Task: estimate the DFT (r2SCAN) result for Pt2Ni2GeSi3 (Pm).
Answer: electronic density of states near the Fermi level (within about 0.4 eV) 0.238 states/eV per atom

Task: estimate the DFT (r2SCAN) result for a sheet of HfTeS₂.
Answer: electronic density of states near the Fermi level (within about 0.4 eV) 0.067 states/eV per atom

Task: estimate the DFT-PBEsol result for a sheet of MoSeTe.
Answer: heat of formation -0.5 eV/atom

Task: estimate the HSE06@PBE result for the (11-20) surface of Ca2NI (R-3m) (5.6 Å film).
Answer: calculated minimum direct energy gap 1.619 eV

Task: estimate the DFT-PBEsol result for a neutral Cr-on-Cu antisite in CuCrO2 (C2/m) (32-atom cell, from the pure elements).
Answer: ΔEf 0.3 eV

When undoped Ba2ZrTiO6 (alloy, Pm-3m) is measured, the band gap is 3.3 eV (diffuse reflectance).
Q: What does DFT-PBEsol give for a neutral O-site vacancy (VO) (next to 1 Ti) in Ba₂ZrTiO₆ (Amm2) (30-site supercell) (remark: doubtful: the moment doesn't fit the electron count, so bands are partly filled on this k-mesh)?
A: The calculated widest band gap in the vicinity of the Fermi level is 2.228 eV and the calculated highest occupied to lowest unoccupied eigenvalue gap is 0.000 eV.

Q: What does r2SCAN+D3(BJ)-ATM+SOC give for a sheet of TaSe₂ (P6₃/mmc) (5-layer slab)?
A: The electronic DOS g(EF) is 0.760 states/eV per atom.

Q: What does DFT-PBE give for Mn₂CoCuSb₂ (R3m)?
A: The electronic density of states near the Fermi level (within about 0.4 eV) is 0.340 states/eV per atom, the spin polarization around the Fermi energy is 64.79 % and the maximum local spin moment is 3.657 Bohr magnetons.

Task: estimate the DFT-PBEsol result for neutral antisite Si on the Pb sublattice (SiPb) (next to 1 Si) in a sheet of Pb₃SiC₂ (24-site supercell).
Answer: thickness d from the bottommost to the topmost atom 8.928 Å, mean outward NN displacement Δr around the defect -0.012 Å and largest atomic shift in the host crystal 0.437 Å

Task: estimate the DFT-PBEsol result for neutral N in an interstitial position (Nᵢ) in WMo (Cmme) (in-plane biaxial strain of -1.6%, (001) orientation (pseudocubic {110}), 36-atom simulation cell, W-rich growth conditions) (remark: doubtful).
Answer: ΔEf 1.0 eV

Task: estimate the PET-OMat-S (machine-learned potential) result for a neutral Ga-site vacancy (VGa) in AlGa₃AsP₃ (R3m) (32-atom simulation cell, with respect to the elemental phases).
Answer: ΔEf 4.0 eV

Q: What does DFT-PBEsol give for neutral H in an interstitial position (Hᵢ) in MnB₂ (P6/mmm) (24-atom host supercell, B-rich regime)?
A: The ΔEf is 2.0 eV.

Experimentally, SrPbO3 (Pnma) has a formation enthalpy of -949.4 kJ/mol, or -1.968 eV/atom (powder, 298.15 K, isoperibol solution calorimetry in 6M HCl).
Q: What does DFT-PBEsol give for SrPbO₃ (Imma)?
A: The heat of formation is -1.8 eV/atom.

Task: estimate the DFT-PBEsol result for Al₄GeO₈ (C2/m).
Answer: electron effective mass 0.41 m₀

Task: estimate the PET-OMat-S (machine-learned potential) result for I substituting for Se (ISe) in NbSSe (P6̄m2) (1 out of 8) (remark: doubtful: it includes the strain energy of another functional's geometry).
Answer: energy of substitution 0.2 eV

Task: estimate the DFT-PBE result for a (110)-oriented zinc-blende AlAs surface (F4̄3m) (6.0-Å-thick slab) (remark: doubtful: it includes the strain energy of another functional's geometry).
Answer: surface energy γ 0.8 J/m^2

Task: estimate the DFT-PBEsol result for a neutral Sc interstitial in cubic Sc2O3 (Ia-3) (40-atom cell, Sc-rich).
Answer: ΔEf 3.2 eV

Task: estimate the PET-OMAD-S+D3(BJ) (machine-learned potential) result for a (112̄0)-oriented Cd₂Zn₂S₃Te surface (P3m1) (8.1-Å-thick slab).
Answer: surface energy γ 0.4 J/m^2

Q: What does DFT (LDA) give for As substituting for Si (AsSi) (site 2 of 2) in Ge₃Si (P3m1) (1 out of 8) (remark: doubtful: it includes the strain energy of another functional's geometry)?
A: The energy of substitution is 0.3 eV.

Q: What does PET-OMat-S (machine-learned potential) give for RuNiSi₂ (P2₁)?
A: The bulk modulus B is 212 GPa.

Task: estimate the PBEsol+D3 result for a sheet of InGaSe₂ (Cm) (2-layer slab) (remark: doubtful).
Answer: EA 3.9 eV

Task: estimate the DFT-PBEsol result for a (100)-oriented RuCoGeSi surface (P2₁) (13.9-Å-thick slab).
Answer: magnetic moment per atom 0.1 μ_B/atom

Q: What does DFT-PBEsol give for C substituting for N (CN) (next to 1 Ge) in CdGeN₂ (P3m1) (12.5% C-doped)?
A: The a is 3.267 Å, the unit cell dimension c is 5.829 Å, the avg. dopant–NN distance is 1.842 Å and the ΔV_atom/V_atom is 0.429 %.

Q: What does PET-MAD-S 1.6 (machine-learned potential) give for Cs₂PtCl₅F (I4mm)?
A: The mean atomic volume is 29 Å3/atom.